Ti3Nb3Pt2 (space group R32, #155) was studied in DFT-r2SCAN, where its mean atomic volume equals 16.5 Å^3/atom.
RbK4LiAs2 (space group R-3m) was studied in DFT-r2SCAN, where its mean atomic volume equals 32.9 Å^3/atom.
Na3Mn2BiO6 (space group C2, #5) (+1.5% biaxial strain in the (001) plane) was studied in DFT-PBEsol, where its mean atomic volume equals 12.5 Å^3/atom.
LaYIr2Zn (space group Pmmn, #59) (at 1.5 GPa) was studied in DFT-PBEsol, where its mean atomic volume equals 20.2 Å^3/atom.
Y3RuSn3Ge2 (space group P-62m, #189) (-0.75% uniaxial strain along [1-100]) was studied in DFT-r2SCAN, where its mean atomic volume equals 22.5 Å^3/atom.
AuCu8 (space group I4/mmm, #139) was studied in GFN1-xTB (tight binding), where its mean atomic volume equals 14.5 Å^3/atom.
Within r2SCAN-L, Hf3Nb3Ir2 (space group Pmm2, #25) is found to have a mean atomic volume of 18.1 Å^3/atom.
LaIrPd (space group Imma, #74) was studied in DFT-HSE06, where its mean atomic volume equals 19.2 Å^3/atom.
Within DFT-PBEsol, SrMg2Zn6 (space group Immm, #71) is found to have a mean atomic volume of 19.8 Å^3/atom.
MoMnAs (space group P-43m, #215) (+1.5% uniaxial strain along [110]) was studied in DFT-PBEsol, where its mean atomic volume equals 15.2 Å^3/atom.
C4H21NO6 (space group P2_1/m, #11) (at 1 GPa) was studied in DFT (LDA) (remark: doubtful: the cell isn't fully relaxed), where its mean atomic volume equals 6.3 Å^3/atom. Measurements on C4H21NO6 (P21/m) at ambient pressure find a volume of 8.27 Å³/atom (100 K, diffraction).
Within SCAN+rVV10, B2Al5As4Bi3 (space group R3m, #160) (at 1 GPa) is found to have a mean atomic volume of 23.2 Å^3/atom.
Within DFT-PBEsol, TaRuCoGa (space group F-43m, #216) (-2% biaxial strain in the (111) plane) is found to have a mean atomic volume of 13.4 Å^3/atom.
Pb2Ge3C (space group Cm, #8) was studied in vdW-DF3-opt2, where its mean atomic volume equals 24.1 Å^3/atom.
Within DFT-PBEsol, Nb4ZnC2As (space group P-6m2, #187) (+0.75% biaxial strain in the (0001) plane) is found to have a mean atomic volume of 14.2 Å^3/atom.
YPd6Sb (space group P4/mmm, #123) was studied in PET-MAD-S 1.6 (machine-learned potential), where its mean atomic volume equals 16.7 Å^3/atom.